Simulation summary

beta′-As2Te3 (P21/m) by r2SCAN+rVV10 -> bulk modulus K 25 GPa [experiment: As2Te3 (C2/m): bulk modulus 24 GPa (powder, high-pressure X-ray diffraction)]
RhPd2Be3 (P4/mmm) by r2SCAN -> bulk modulus K 197 GPa
HfNiBi (F-43m) by r2SCAN -> bulk modulus K 117 GPa
InGeO2 (R3m) by r2SCAN -> bulk modulus K 42 GPa
zinc cyanamide (I-4m2) by r2SCAN+rVV10 -> bulk modulus K 94 GPa
Ag2SiTe2Se (Cmc2_1) by r2SCAN+rVV10 -> bulk modulus K 49 GPa
LiSmTe2 (R-3m) by r2SCAN+rVV10 -> bulk modulus K 36 GPa
GeAs4O12 (Pbcn) by r2SCAN -> bulk modulus K 65 GPa